DFT results

compound & space group & system & experiment & functional & theoretical smallest direct gap [eV] \\
\hline
GaTaO$_{4}$ & Cmmm, #65 & +2% uniaxial strain along [100] & - & PBEsol & 1.872 \\
wurtzite ZnSe & P6$_{3}$mc, #186 & -0.5% uniaxial strain along [11-20] & unstrained ZnSe (hexagonal, P63mc): band gap = 2.79 eV & HSE06 & 2.449 \\
BSeF & R3m, #160 & - & - & ωB97X & 9.873 \\
4H-ZnS & P63mc & - & band gap = 3.85 eV (4H) & B3PW91 & 3.719 \\
half-Heusler LiAlSn & - & - & - & HSE06 & 1.796 \\
ordered Ga$_{0.2}$Al$_{0.8}$P & I$\bar{4}$, #82 & -1.6% biaxial strain in the (001) plane & - & DD-RSH-CAM & 2.640 \\
zincblende MgSe & - & -0.75% biaxial strain in the (110) plane & unstrained MgSe (zincblende, F-43m): band gap = 4.0 eV & r²SCAN & 3.336 \\
MgZn3S2Se2 & R3m & +1% uniaxial strain along [0001], other dimensions held & - & M06-HF & 7.662 \\
SrPbSn$_{2}$O$_{6}$ & Imm2, #44 & - & - & HISS & 4.722 \\
Mg$_{3}$HgZn$_{4}$Se$_{8}$ & P3m1, #156 & - & - & PBE0-1/3 & 2.784 \\
Ga$_{7}$As$_{6}$P & I$\bar{4}$m2, #119 & - & - & HISS & 1.918 \\
Ba$_{2}$CaS$_{3}$ & P$\bar{3}$m1, #164 & - & - & N12 & 2.492 \\
GaAl$_{2}$N$_{3}$ & P6$_{3}$mc, #186 & - & GaAl2N3 (alloy, P63mc): band gap = 4.87 eV (film, optical transmittance and reflectance) & GLLB-SC & 5.081 \\
zinc-blende BeTe & - & -1.5% uniaxial strain along [001] & unstrained BeTe (F-43m): smallest direct gap = 4.1 eV (298 K) & HSE06 & 4.400 \\
CsKBrI & R3m, #160 & - & - & HSE06 & 4.782 \\
zinc-blende LaN & - & - & - & HSE06 & 3.215 \\
Cs$_{3}$F$_{2}$Cl & P$\bar{3}$m1, #164 & - & - & HSE06 & 6.290 \\
BaAg2SnO4 & I222 & - & - & HISS & 2.908 \\
InAl2P3 & I-4m2 & at 6 GPa & - & LDA & 1.568 \\
BeCuAgGeS$_{4}$ & I$\bar{4}$, #82 & - & - & PBEsol & 0.376 \\
Ba3SnS4 & Pmm2 & at 8 GPa & - & PBEsol & 1.331 \\
ScYO3 & R-3 & on the lattice of ScInO3 & - & PBEsol0 & 7.176 \\
YNbO$_{4}$ & I4$_{1}$/amd, #141 & - & YNbO4 (C2/c): band gap = 4.1 eV (powder, absorption edge and luminescence excitation) & HSE06 & 5.650 \\
MgZn$_{4}$SSe$_{4}$ & R3m, #160 & at 1.5 GPa & - & DD-PBE0 & 2.772 \\
CsBrF2 & R-3m & +1.5% biaxial strain in the (0001) plane, other dimensions held & - & RS-DDH & 6.975 \\
rhombohedral BaTiO$_{3}$ & - & - & BaTiO3 (tetragonal, P4mm): smallest direct gap = 3.05 eV (single crystal, 298 K, from k^2 extrapolation, optical absorption edge) & r²SCAN & 3.068 \\
RuPSe & P2$_{1}$/c, #14 & on the lattice of RuAsSe & - & PBE0 & 2.025 \\
Ba$_{2}$ZnH$_{6}$ & P$\bar{3}$m1, #164 & +2.4% biaxial strain in the (0001) plane, other dimensions held & - & DSH & 3.313 \\
Cd$_{3}$SnSe$_{4}$ & I$\bar{4}$2m, #121 & +2% uniaxial strain along [100], other dimensions held & - & r²SCAN+D3(BJ) & 1.796 \\
RbHgAuS$_{2}$ & Cmme, #67 & - & - & RS-DDH & 3.182 \\
β-InSe & - & +0.5% uniaxial strain along [11-20] & unstrained InSe (P63/mmc): band gap = 1.28 eV & r²SCAN+D4 & 0.849 \\
ordered In$_{0.6}$Al$_{0.4}$As & R3m, #160 & at 4 GPa & - & r²SCANh & 1.499 \\